Computed values

Calculations on Pt$_{8}$GeSi$_{7}$ (space group Pm) ((001) biaxial strain, ε = +1.2%) with PBE yield a computed band-gap energy of 0.00 eV. Calculations on HfTi$_{2}$W$_{3}$N$_{6}$ (space group P3m1) with RPBE yield a V/N of 10.5 A^3/atom. With PBE, we obtain for CoH (space group Fm-3m) a V/N of 6.3 A^3/atom. With PBE, we obtain for Rb2Zn3GeAs4 (space group C222) (remark: doubtful) an electronic density of states near the Fermi level (within about 0.2 eV) of 0.125 states/eV per atom. With r2SCAN, we obtain for cubic perovskite BaRuO3 (space group Pm-3m) (at 4 GPa) (remark: doubtful) a VRH shear modulus G of 109.3 GPa, a Young's modulus (Voigt–Reuss–Hill average) of 275.6 GPa, an elastic constant C$_{11}$ of 364.7 GPa, an elastic constant C$_{12}$ of 105.4 GPa, an elastic constant C$_{44}$ of 97.57 GPa and a Hill-averaged Poisson ratio of 0.261. With PBE+D3(BJ), we obtain for CuPt-ordered InGaAs$_{2}$ ((0001) biaxial strain, ε = +3%) a V/N of 26.9 A^3/atom. With LDA, we obtain for GeSi$_{4}$ (space group C2/m) (uniaxial strain ε = +1% along [010]) a reciprocal of the direction-averaged inverse hole effective mass of 0.191 m_0. Calculations on TaSbO$_{5}$ (space group I4mm) (at 4 GPa) with r2SCAN yield a lattice parameter a of 5.270 Å, a cell length c of 9.016 Å, a D$_{calc}$ of 5.076 g cm⁻³, a mean nearest-neighbour (NN) spacing of 1.879 Å, a min. Sb–1NN distance of 1.895 Å and a d$_{max}$ from Sb to its first coordination shell of 1.896 Å. With r2SCAN, we obtain for a 2D sheet of NbS$_{2}$I$_{2}$ a mean nearest-neighbour (NN) spacing of 2.488 Å, a vertical distance between the top and bottom atoms of 4.060 Å, a lattice parameter a of 7.197 Å, a unit cell dimension b of 11.75 Å and an average of the 2 shortest interatomic distances from the I site of 2.984 Å. With PBE, we obtain for Mg$_{2}$SiO$_{4}$ (space group I$\bar{4}$2d) a D$_{calc}$ of 2.884 g cm⁻³, a mean nearest-neighbour (NN) spacing of 1.750 Å, a lattice parameter a of 7.026 Å, a cell length c of 6.564 Å and an average of the 4 shortest interatomic distances from the Mg site of 1.997 Å. Experimentally, Mg2SiO4 (forsterite, Pnma) has a density of 3.22 g/cm³ (theoretical density). With PBE, we obtain for α-BiFeO$_{3}$ ((0001) plane strained biaxially by +1%, remaining dimensions unchanged) a mean nearest-neighbour (NN) spacing of 2.028 Å, a min. Fe–1NN distance of 1.961 Å and a d$_{max}$ from Fe to its first coordination shell of 2.191 Å. With PBE, we obtain for Ag2NiSn (space group Pm) an electronic density of states near the Fermi level (within about 0.2 eV) of 0.403 states/eV per atom. Calculations on Sn$_{2}$SiGeO$_{8}$ (space group Pmmm) (uniaxial strain ε = +1% along [100]) with r2SCAN+D3(BJ) yield a reciprocal of the direction-averaged inverse hole effective mass of 1.722 m_0. Calculations on Ga$_{3}$PAs$_{2}$ (space group Cm) (uniaxial strain ε = +2.4% along [001]) with PBE yield a lattice parameter a of 14.78 Å, a unit cell dimension b of 3.979 Å, a cell length c of 9.774 Å, a D$_{calc}$ of 4.695 g cm⁻³, a mean nearest-neighbour (NN) spacing of 2.438 Å and a min. Ga–1NN distance of 2.398 Å. Calculations on zinc-blende InAs (uniaxial strain ε = +0.75% along [111]) with HSE06 yield a computed direct band gap of 0.352 eV. As measured, unstrained InAs (zincblende, F-43m) has a band gap of 0.36 eV (300 K, direct). Calculations on MgZnF$_{4}$ (space group Cmmm) with PET-MAD-S 1.6 (machine-learned potential) yield a VRH shear modulus G of 50.34 GPa and a Young's modulus (Voigt–Reuss–Hill average) of 130.3 GPa. With PBE, we obtain for Ba$_{7}$V$_{6}$Al$_{7}$ (space group P$\bar{3}$m1) a total magnetic moment per atom of 0.00 Bohr magnetons per atom. Calculations on Hf$_{4}$SSe$_{7}$ (space group Cm) with MACE-MPA-0+D3(BJ) (machine-learned potential) yield a bulk modulus B$_{0}$ of 34 GPa. With r2SCAN, we obtain for rutile FeF$_{2}$ (remark: without LO-TO splitting) a maximum zone-center phonon frequency (no LO-TO splitting) of 508 cm^-1. Experimentally, it has a highest zone-centre phonon of 496 cm⁻¹ (polarized Raman scattering at room temperature). With revPBE, we obtain for HfSnN$_{2}$F$_{2}$ (space group P$\bar{4}$m2) a computed band-gap energy of 1.51 eV. Calculations on a 2D sheet of MoReS$_{4}$ (isotropic in-plane strain of -0.8%) with CHGNet 0.3.0 (machine-learned potential) yield a strain energy E$_{s}$ of 1.474 meV atom⁻¹ and a mean normal membrane stress (tension positive) of -0.982 N/m. With PBE, we obtain for Cd$_{3}$MnO$_{4}$ (space group Pm$\bar{3}$m) (uniaxial strain ε = -3% along [001]) a total magnetic moment per atom of 0.00 Bohr magnetons per atom. With optB88-vdW, we obtain for ZnSnSb$_{2}$ (space group P$\bar{4}$m2) a lowest zone-centre optic mode frequency (negative when imaginary) of 51.75 cm^-1. With SevenNet-0 (machine-learned potential), we obtain for B1 NaBr (uniaxial strain ε = +2% along [001]) (remark: without LO-TO splitting) a maximum zone-center phonon frequency (no LO-TO splitting) of 125 cm^-1. Experimentally, NaBr (Fm-3m) has a highest zone-centre phonon of 135 cm⁻¹ (film, far-infrared transmission).